{"compound": "tetragonal lead hafnium zirconium oxide Pb₄HfZr₃O₁₂", "space_group": "I4mm, #107", "method": "GGA-PBEsol", "remark": "doubtful: the cell and its end members may not have kept one structure", "mixing enthalpy with respect to P4mm PbHfO₃ and P4mm PbZrO₃ [meV per atom]": 0.561}
{"compound": "tetragonal niobium carbide Nb₃C₂", "space_group": "P4/mbm, #127", "method": "optB88-vdW", "average DOS within approximately ±0.4 eV of the Fermi level [states/eV per atom]": 0.458}
{"compound": "δ-AuSn", "space_group": "P63/mmc", "system": "Al substituting for Sn, 25% Al", "method": "DFT-LDA", "average DOS within approximately ±0.4 eV of the Fermi level [states/eV per atom]": 0.323}
{"compound": "monoclinic AlGa₃N₂AsP", "space_group": "Cm, #8", "method": "GGA-PBEsol", "remark": "doubtful", "average DOS within approximately ±0.4 eV of the Fermi level [states/eV per atom]": 0.088}
{"compound": "PbSi3CGe3", "space_group": "Cm", "system": "(010) surface, 3.8 Å film", "method": "GGA-PBEsol", "surface energy σ [J m-2]": 0.9}
{"compound": "alpha-cristobalite germanium(IV) oxide", "space_group": "P4₁2₁2, #92", "system": "(001)-oriented surface, 5.4 Å thick layer", "method": "PBEsol+D3(BJ)", "ionization potential (IP) [eV]": 8.1}
{"compound": "W3S5Te", "system": "neutral W vacancy (next to 5 S and 1 Te) in a sheet, 27-atom cell", "method": "revPBE", "remark": "doubtful", "ionization potential (IP) [eV]": 4.8}
{"compound": "trigonal Ga₄B₂P₅Sb", "space_group": "P3m1, #156", "system": "neutral Ga vacancy (V_{Ga}) (site 1 of 4), supercell of 36 atoms", "method": "GGA-PBE", "average DOS within approximately ±0.4 eV of the Fermi level [states/eV per atom]": 0.161}
{"compound": "rhombohedral indium gallium magnesium oxide InGaMgO₄", "space_group": "R3m, #160", "system": "In-site Sn (Sn_{In}), 1/4 substitution", "method": "GGA-PBEsol", "ΔE_sub [eV]": 0.7}
{"compound": "Pt2AuAg", "space_group": "C2/m", "system": "(010) surface, 7.0 Å film", "method": "PET-OMAD-S (machine-learned potential)", "surface energy σ [J m-2]": 1.7}
{"compound": "Pt₂Se₃Te", "system": "2D sheet", "method": "GGA-PBEsol", "cell length a [angstrom]": 3.811, "out-of-plane distance between the outermost atoms [angstrom]": 7.672}
{"compound": "trigonal elemental selenium", "system": "P substitutional (P_{Se}), doped with 3.7% phosphorus", "method": "r²SCAN+D3(BJ)", "remark": "doubtful", "cell length a [angstrom]": 4.278}
{"compound": "L10 IrV", "system": "at a (001) biaxial strain of +0.75%", "method": "GGA-PBEsol", "cell length a [angstrom]": 2.741, "lattice parameter c [angstrom]": 3.606, "expt.": "unstrained IrV (P4/mmm): a = 2.748, c = 3.651 Å (diffraction)"}
{"compound": "rock-salt hafnium(III) nitride", "system": "neutral N vacancy (V_{N}), supercell of 32 atoms", "method": "DFT-LDA", "average DOS within approximately ±0.4 eV of the Fermi level [states/eV per atom]": 0.323}
{"compound": "trigonal barium diiodide (BaI₂)", "space_group": "P31m, #157", "system": "neutral Ba vacancy (V_{Ba}) (site 2 of 2), Ba-rich case, periodic cell with 27 atoms", "method": "GGA-PBE", "remark": "doubtful", "formation energy E_f [eV]": 6.6}
{"compound": "orthorhombic zirconium niobium tungsten nitride ZrNbW₂N₄", "space_group": "Pmm2, #25", "system": "neutral N vacancy (V_{N}) (next to 2 Nb, 3 W and 1 Zr), 32-atom supercell, elemental reference states", "method": "GGA-PBEsol", "formation energy E_f [eV]": 1.8}
{"compound": "GaAl", "space_group": "R-3m", "system": "(10-10) surface, 5.0 Å film", "method": "RPBE", "workfunction [eV]": 3.9}
{"compound": "rock-salt NaBr", "space_group": "Fm-3m", "system": "Pb substituting for Na, 1 in 16", "method": "PET-OMat-S+D3(BJ) (machine-learned potential)", "ΔE_sub [eV]": 3.3}
{"compound": "ZnAl2S4", "space_group": "Fd-3m", "system": "neutral Al vacancy, 28-atom cell, from the pure elements", "method": "SevenNet-0+D3(BJ) (machine-learned potential)", "formation energy E_f [eV]": 5.6}
{"compound": "H2CdO2", "space_group": "Cm", "system": "In substituting for Cd, 1 in 6", "method": "GGA-PBE", "calculated widest DOS gap near the Fermi level EF [eV]": 1.624, "calculated highest occupied to lowest unoccupied eigenvalue gap [eV]": 0.000, "expt.": "H2CdO2 (P-3m1): band gap = 4.45 eV (nanostructure, 40 nm, optical absorption)"}
{"compound": "ZrSi2-type hafnium disilicide", "system": "(100)-oriented surface, 5.5 Å thick layer", "method": "r²SCAN", "remark": "doubtful: it includes the strain energy of another functional's geometry", "surface energy σ [J m-2]": 2.1}
{"compound": "ferroelectric lithium metatantalate", "space_group": "R3c, #161", "system": "(112̄0)-oriented surface, 7.7 Å thick layer", "method": "RPBE", "CBM depth below vacuum [eV]": 3.7}
{"compound": "barium tin lead oxide Ba₂SnPbO₆", "system": "(100) thin film, ≈9-Å-thick layer", "method": "vdW-DF-C09", "ionization potential (IP) [eV]": 5.8}
{"compound": "trigonal magnesium zinc oxide MgZn₇O₈", "space_group": "P3m1, #156", "system": "O-site N (N_{O}) (site 8 of 8), doped with 4.17% nitrogen", "method": "GGA-PBEsol", "cell length a [angstrom]": 3.244, "lattice parameter c [angstrom]": 20.84, "mean dopant-site bond length (CN = 4) [angstrom]": 1.958, "per-atom volume change ΔV/V0 [%]": 0.079}
{"compound": "monoclinic Ni₂Pd₂PtCoFe₆", "space_group": "Cm, #8", "method": "PET-OMat-S (machine-learned potential)", "volume [Å3/atom]": 13}
{"compound": "trigonal barium strontium oxide Ba₂SrO₃", "space_group": "P3̄m1, #164", "system": "Ba-site La (La_{Ba}), doped with 25% lanthanum", "method": "PBEsol+D3(BJ)", "remark": "doubtful", "total magnetic moment per cell [μ_B]": 0.188, "maximum local spin moment [μ_B]": 0.049}
{"compound": "Ba4Si3GeO12", "space_group": "P1", "method": "r²SCAN", "conduction-band effective mass [m₀]": 0.50}
{"compound": "galena (lead monosulfide)", "system": "(001)-oriented surface, 14.6 Å thick layer", "method": "DFT-LDA", "CBM depth below vacuum [eV]": 3.9, "expt.": "PbS (Fm-3m): electron affinity = 4.6 eV (300 K)"}
{"compound": "monoclinic tungsten molybdenum sulfide WMoS₄", "space_group": "Cm, #8", "system": "2D sheet, 2-layer-thick film", "method": "PBE+D3(BJ)", "remark": "doubtful", "CBM depth below vacuum [eV]": 4.1}
{"compound": "rock-salt PbTe", "space_group": "Fm-3m", "system": "(001) surface, 16.1 Å film", "method": "DFT-LDA", "surface energy σ [J m-2]": 0.3}
{"compound": "monoclinic Ge₂Bi₂Te₅", "space_group": "Cm, #8", "method": "GGA-PBEsol", "formation energy from the elements [eV atom⁻¹]": -0.1, "expt.": "Ge2Bi2Te5 (P-3m1): formation enthalpy = -210 kJ/mol (powder, 298 K, EMF of concentration cells)"}
{"compound": "Li2Mo6P3Cl3", "space_group": "Pm", "system": "neutral Cl-on-Mo antisite (site 2 of 6), 28-atom cell, from the pure elements", "method": "GGA-PBEsol", "remark": "doubtful: it includes the strain energy of another functional's geometry", "formation energy E_f [eV]": 1.5}